Computed values

## Sr2HfPbO6 (space group P4/mmm)
PBE results
mean atomic volume: 14.9 Å3/atom

## zircon-type ScPO4 (space group I41/amd), +0.5% biaxial strain in the (001) plane
PET-OMat-S (machine-learned potential) results
mean atomic volume: 10.9 Å3/atom
measured: unstrained ScPO4 (I41/amd): volume = 10.50 Å³/atom (diffraction)

## Al2Au3Ni3 (space group R3m), at 20 GPa
PBE results
DOS within ~0.2 eV of EF: 0.495 states/eV per atom

## defect chalcopyrite In2ZnSe4
PBEsol results
unit-cell parameter a: 5.675 Å
c lattice constant: 11.50 Å
D_calc: 5.477 g/cc
average nearest-neighbor distance ⟨dNN⟩: 2.500 Å
minimum first-shell coordination distance d_min of Se: 2.459 Å
longest Se–neighbour distance in the first coordination sphere: 2.606 Å
measured: a = 5.71 Å, density = 5.44 g/cm³ (defect chalcopyrite)